Computed values

Compound, Symmetry, Case, Functional, Remark, Result, experiment
ordered AlSe0.5S0.5, -, "two-dimensional structure, biaxially strained in plane by +1.5%", PBE+D3, -, ionization energy 5.94 eV, -
tetragonal ordered InP0.5As0.5, #122, +1% strain applied along the [001] axis, r2SCAN+D4, -, volume 26.9 A^3/atom, -
Fe2Co3Ni3, Pmmm, +2.4% uniaxial strain along [100], DFT-PBEsol, -, electronic DOS in a window of about ±0.2 eV centered on the Fermi energy 0.866 states/eV per atom; near-E_F spin polarization -62.07 %; largest local spin magnetic moment μ_spin 2.687 μB, -
trigonal CNb2, #164, -, DFT (LDA), -, electronic DOS in a window of about ±0.2 eV centered on the Fermi energy 0.502 states/eV per atom; mean magnitude of the group velocity on the Fermi surface 3.018 10⁵ m/s, -
rhombohedral BiCl6Li, #148, -, PBE0@PBE, -, "calculated direct gap E_g,dir 2.449 eV", -
orthorhombic ordered Sc0.8In0.2N, #71, -0.8% (010) biaxial strain, DFT (LDA), -, strain energy 2.109 meV/atom; mean in-plane normal stress in the tension-positive convention -3.855 GPa, -
4H-CSi, -, +0.5% (10-10) biaxial strain, Tersoff (force field), -, strain energy 0.898 meV/atom; mean in-plane normal stress in the tension-positive convention 2.826 GPa, -
rhombohedral AlAsInP, #160, -0.5% (0001) biaxial strain, DFT-PBEsol, -, out-of-plane strain ε_⊥ for the (0001) orientation 0.291 %, -
Cd5MgS2Se4, P3m1, -, PBE+D3, -, volume 26.8 A^3/atom, -
monoclinic NbS7SeW3, #8, -2% strain applied along the [100] axis, GFN1-xTB (tight binding), -, "electronic DOS in a window of about ±0.4 eV centered on the Fermi energy 0.323 states/eV per atom; strain energy 1.607 meV/atom; σ (uniaxial, tension positive) -1.480 GPa", -
tetragonal Co2IrTa, #123, applied [110]–[001] shear of +2.25%, PET-OMat-S (machine-learned potential), -, lowest optical phonon frequency at Γ (imaginary shown as negative) 118.8 1/cm, -
rhombohedral CaCr4S8, #166, ferromagnetic, DFT-PBE, -, largest local spin magnetic moment μ_spin 2.689 μB, -
tetragonal ordered Cd0.2Zn0.8S, #119, -, PBE+D3, -, "calculated direct gap E_g,dir 1.687 eV", "Cd0.2Zn0.8S (alloy, F-43m): band gap = 3.25 eV (film, 190 nm, optical absorption)"
SnSi9, I-4, -, DFT-r2SCAN, -, lowest optical phonon frequency at Γ (imaginary shown as negative) 131.3 1/cm, -
monoclinic AlGa5N5Sb, #8, -, DFT-PBE, -, density ρ 5.418 g/cm^3; mean NN distance 2.001 Å; a-axis length 11.96 Å; lattice parameter b 3.273 Å; lattice parameter c 9.550 Å; cell angle beta (conventional cell) 111.5 °, -
rhombohedral AlGaIn2O6, #146, -4.5% (0001) biaxial strain, HSE06@PBE, -, "calculated direct gap E_g,dir 4.118 eV", -
thortveitite-type As2Cd2O7, -, -, HSE06@PBE, -, "calculated direct gap E_g,dir 3.627 eV", -
rhombohedral AlCdInO4, #160, -, LAK, -, volume 12.6 A^3/atom, -
orthorhombic MnO2, #58, "+3% [001] uniaxial strain, lateral dimensions fixed", DFT-PBEsol, -, mean NN distance 1.890 Å; shortest O nearest-neighbour distance 1.890 Å; longest O–neighbour distance in the first coordination sphere 1.891 Å, -
monoclinic BiSbSe3, #12, -, r2SCAN+D3(BJ), doubtful: it includes the strain energy of another functional's geometry, ΔE_f -0.30 eV/atom, -
GaTe, -, "two-dimensional structure, in the unit cell of GaSe", DFT-PBEsol, -, conduction band minimum below the vacuum level 3.66 eV, -
monoclinic Cr3Mo4N7, #12, -, SevenNet-l3i5 (machine-learned potential), -, ΔE_f -0.30 eV/atom, -
hcp Mg, #194, "(11-20) plane strained biaxially by -3.6%, remaining dimensions unchanged", DFT-PBE, -, calculated bandgap energy 0.00 eV, "unstrained Mg (hex, P63/mmc): band gap = 0 eV (a metal, no gap)"
BrGe2P, -, "two-dimensional structure, -1.2% uniaxial strain along the shortest lattice vector", DFT (LDA), -, conduction band minimum below the vacuum level 4.60 eV, -
tetragonal BaCaO6Zr2, #121, -, DFT-PBEsol, -, average electron effective mass 0.97 m_0, -
Y2In2AlN5, Imm2, at 3 GPa, DFT-PBE, -, a-axis length 3.286 Å; lattice parameter b 4.762 Å; lattice parameter c 16.26 Å; density ρ 6.584 g/cm^3; mean NN distance 2.260 Å; shortest In nearest-neighbour distance 2.250 Å, -
TaWNi6, P-6m2, -0.8% biaxial strain in the (0001) plane, DFT-PBEsol, -, calculated bandgap energy 0.00 eV, -
orthorhombic ordered Mg0.25Zn0.75O, #38, -3% strain applied along the [010] axis, GW (G₀W₀@PBEsol), -, calculated bandgap energy 2.50 eV, "Mg0.25Zn0.75O (alloy, P63mc): band gap = 3.83 eV (film, optical absorption)"
orthorhombic Na2O2Pb, #19, -, SevenNet-l3i5+D3(BJ) (machine-learned potential), -, lowest optical phonon frequency at Γ (imaginary shown as negative) 37.97 1/cm, -
orthorhombic ordered Na2S0.5Se0.5, #38, -, PBEsol+D3(BJ), -, "calculated direct gap E_g,dir 1.264 eV", -
trigonal GaO3Sc, #156, -, GW (G₀W₀@PBE), -, "calculated direct gap E_g,dir 3.208 eV", -
tetragonal Bi2MgPb, #123, -, DFT (LDA), -, volume 27.7 A^3/atom, -